Simulation summary

Calculations on ZrNH (space group #216) with DFT-r2SCAN yield a calculated band gap of 2.11 eV.
With DFT-PBE, we obtain for RbLi2BaH5 (space group P4/mmm) a mass density of 2.93 g cm⁻³, a signed distance to the hull of all other phases (positive above) of 40 meV atom⁻¹ and an energy of cohesion of 2.29 eV/atom.
Calculations on elpasolite Cs2KYF6 with r2SCAN0 yield a magnetic moment of 0.00 μB per atom.
Calculations on the Gd-Cd-Tl compound GdCdTl (space group #186) with DFT-r2SCAN yield a largest local moment of 7.24 μ_B, a μ_0M_s of 0.00 T, an abs(P(EF)) of 0.0 % and an E(lowest non-FM order) − E(FM) of -29 meV per magnetic atom.
Calculations on Pd2HgSb2 (palladium mercury antimonide) (space group #11) with r2SCAN+rVV10 yield a magnetic moment of 0.00 μB per atom.
Calculations on alpha-LiMgP with HSEsol yield a V/N of 17.6 Å3/atom.
In the lab, Gd2O2S (P-3m1) shows an ordered moment of 6.78 μB (powder, for Gd, 1.8 K, magnetisation plateau above 12 T). With DFT-PBE, we obtain for hexagonal gadox a largest local moment of 6.79 μ_B, a μ_0M_s of 0.00 T and an E(lowest non-FM order) − E(FM) of -8 meV per magnetic atom.
In the lab, Fe2O3 (R-3c) shows a volume of 10.06 Å³/atom (diffraction). Calculations on Fe2O3 (iron sesquioxide) (space group #36) with DFT-PBE yield a V/N of 15.9 Å3/atom.
Calculations on Cr2WTe6 (chromium tungsten telluride) (space group #11) with DFT-PBE yield a mass density of 6.66 g cm⁻³, a signed distance to the hull of all other phases (positive above) of 1 meV atom⁻¹, an energy of cohesion of 3.61 eV/atom and a DOS at the Fermi level of 0.28 per eV per atom.
With DFT-PBEsol, we obtain for La2ThC2 (lanthanum thorium carbide) (space group #164) a resistivity of a square wire of width 8 nm at 300 K of 45.5 micro-ohm cm.
With DFT-HSE06, we obtain for HgF2 (mercury(II) fluoride) (space group #164) a calculated band gap of 2.52 eV.
Calculations on the Fe-Co-Ni compound FeCo2Ni (space group #225) with DFT-r2SCAN yield a largest local moment of 2.94 μ_B, a μ_0M_s of 1.87 T, an abs(P(EF)) of 59 % and an E(lowest non-FM order) − E(FM) of 198 meV per magnetic atom.
Calculations on LaBC2N2 (space group #166) with DFT-r2SCAN yield a calculated band gap of 0.58 eV.
Calculations on CaPbTe2 (calcium lead telluride) (space group #123) with r2SCAN+rVV10 yield a magnetic moment of 0.00 μB per atom.
With rev-vdW-DF2, we obtain for the Ca-Pt-Ga compound Ca2Pt3Ga (space group #166) a mass density of 10.96 g cm⁻³, a signed distance to the hull of all other phases (positive above) of -33 meV atom⁻¹ and a DOS at the Fermi level of 0.39 per eV per atom.
With DFT-r2SCAN, we obtain for K3BaIrO5 (potassium barium iridium oxide) (space group #1) a formation energy from the elements of -1.56 eV/atom.